Simulation summary

Within r2SCAN, CuGePSe (R3m) is found to have a computed energy gap of 0.00 eV.

cubic ZnS (shear strain of +4.5% between the [110] and [001] directions) was studied in HISS, where its computed energy gap equals 3.77 eV. In the lab, unstrained ZnS (zinc blende, F-43m) shows a band gap of 3.7 eV.

Zr3Rh2PdAl3 intermetallic (#189) was studied in HSEsol, where its computed energy gap equals 0.00 eV.

Within HSE06, Zn4SSe2Te (#25) is found to have a computed energy gap of 2.02 eV.

Within HSE06, β-HgS (F-43m) is found to have a computed energy gap of 0.21 eV. As measured, HgS (F-43m) has an optical gap of 0.54 eV (film, absorption edge from transmission and reflection).

Within HSEsol, Sr2Zn4AlGaGe2 (#38) is found to have a computed energy gap of 0.00 eV.

In7PAs6 (R3m) was studied in SCAN+rVV10, where its computed energy gap equals 0.00 eV.

Within r2SCAN, MgScSn2 intermetallic (#123) is found to have a computed energy gap of 0.00 eV.

Lu4N2O3 (#12) was studied in HSE06, where its computed energy gap equals 3.12 eV.

Ag3NbSe2Te2 (#35) was studied in HSE06, where its computed energy gap equals 1.75 eV.

AgAl intermetallic (#131) was studied in WC, where its computed energy gap equals 0.00 eV.

La2PtAl3 intermetallic (#166) was studied in r2SCAN+SOC, where its computed energy gap equals 0.00 eV.